Simulation summary

Experimentally, TiO2 (I41/amd) has a band gap of 3.2 eV (anatase). With HISS, we obtain for anatase titanium dioxide (I41/amd, no. 141) a computed largest eigenvalue gap in the neighborhood of the Fermi level of 4.477 eV and a computed HOMO-LUMO gap of 4.477 eV.
With DFT (PBEsol), we obtain for MnFe2Pt8(001) (C2/m, no. 12) (11.8 Å thin film) a work function φ of 4.93 eV.
Calculations on the (100) surface of HfV2P (Cmcm) (5.0 Å film) with DFT (r2SCAN) yield a mean NN distance of 2.432 Å, a separation of the film's two opposite outermost atomic planes of 3.608 Å and a smallest interatomic separation of 2.331 Å.
With DFT (PBEsol), we obtain for In3P2As(100) (Pmn21, no. 31) (4.2 Å thin film) a surface energy per unit area of 0.52 J/m².
Calculations on Ba2CaRuSe6 (C2/m, no. 12) with SOGGA yield a mean density of states in a window of roughly ±0.4 eV centred on EF of 0.672 states/eV per atom, a spin polarization near EF of -3.24 % and a maximum site-projected spin moment of 0.118 μ_B.
With DFT (PBEsol), we obtain for a neutral C interstitial defect in Ag12Zn3Ga (P4/mmm, no. 123) (32 atoms/cell) (remark: doubtful) a mean density of states in a window of roughly ±0.4 eV centred on EF of 0.261 states/eV per atom.
Calculations on La2YScO6 (R3) with DFT (PBEsol) (remark: doubtful) yield a conduction-band effective mass of 0.72 mₑ.
Calculations on Sb8Se3 (C2/m, no. 12) with DFT (LDA) yield a mean density of states in a window of roughly ±0.4 eV centred on EF of 0.177 states/eV per atom.
Calculations on Al4P2AsSb (Amm2, no. 38) with hybrid DFT (HSE06) yield a computed largest eigenvalue gap in the neighborhood of the Fermi level of 1.080 eV and a computed HOMO-LUMO gap of 1.080 eV.
With PET-MAD-S 1.6 (machine-learned potential), we obtain for CsAuF6 (R-3m) a ΔEf of -1.72 eV atom⁻¹.
Calculations on Pd substituting for Ti in Ti2InN (P63/mmc) (1 in 16) with AM05 (remark: doubtful: it includes the strain energy of another functional's geometry) yield a substitution energy E_sub of 2.35 eV.
Calculations on a neutral P vacancy in Ga3AlPSb3 (Pmm2, no. 25) (32 atoms/cell) with SCAN+rVV10 yield a computed HOMO-LUMO gap of 0.000 eV.
With optB88-vdW, we obtain for SnPbGe4Si10 (Amm2, no. 38) a volume per atom of 23.3 A^3/atom.
Calculations on Rb substituting for K (12-fold site) in K3Zn2F7 (I4/mmm) (1 in 6) with PET-OMAD-S (machine-learned potential) yield a substitution energy E_sub of 0.09 eV.
Calculations on Hf2CuZn6 (P-3m1, no. 164) with r²SCAN+D3(BJ)-ATM+SOC yield a mean density of states in a window of roughly ±0.2 eV centred on EF of 0.571 states/eV per atom.
Calculations on Hf3ZrN (Pm-3m) with hybrid DFT (HSE06) yield a Poisson's ratio (Voigt–Reuss–Hill average) of 0.264, an aggregate compressional wave velocity VP of 4.689 km/s, a vt (polycrystal) of 2.657 km/s and an elastic Debye temperature θD of 332.9 K.
With DFT (LDA), we obtain for In7GaSe7S (Pm, no. 6) a computed largest eigenvalue gap in the neighborhood of the Fermi level of 0.214 eV and a computed HOMO-LUMO gap of 0.214 eV.
With hybrid DFT (HSE06), we obtain for a neutral Ni vacancy (site 2 of 3) in MgNi2O4 (C2/m) (28-atom cell) a mean density of states in a window of roughly ±0.4 eV centred on EF of 0.001 states/eV per atom, a total spin magnetic moment of the cell of 4 μ_B and a maximum site-projected spin moment of 1.702 μ_B.
Calculations on double perovskite Ca2FeOsO6(010) (P21/c, no. 14) (5.5 Å thin film) with hybrid DFT (HSE06) (remark: doubtful) yield an IP of 5.82 eV.
With DFT (PBEsol), we obtain for Co6Ga5Ge(010) (Cmmm, no. 65) (6.0 Å thin film) a mean density of states in a window of roughly ±0.2 eV centred on EF of 0.876 states/eV per atom, a maximum site-projected spin moment of 0.000 μ_B and a spin polarization near EF of -5.59 %.
In experiments on InSn (phase not stated), the band gap is 0 eV (a metal, no gap). Calculations on InSn (Pmmn, no. 59) with hybrid DFT (HSE06) yield a computed bandgap of 0.00 eV.
With DFT (r2SCAN), we obtain for Cd substituting for Mg in MgLaPd4In2 (R-3m) (1 in 4) a substitution energy E_sub of 0.77 eV.
Calculations on a neutral S vacancy (next to 2 Ti and 1 Zr) in a sheet of Zr2TiS6 (27 atoms/cell) with HISS (remark: doubtful) yield an E_vac − E_CBM of 5.08 eV.
With DFT (r2SCAN), we obtain for a neutral Zn-on-Sr antisite (7-fold site) in Sr3Zn3Al (P-1, no. 2) (28-atom supercell, referenced to the pure elements) an energy of formation of 0.83 eV.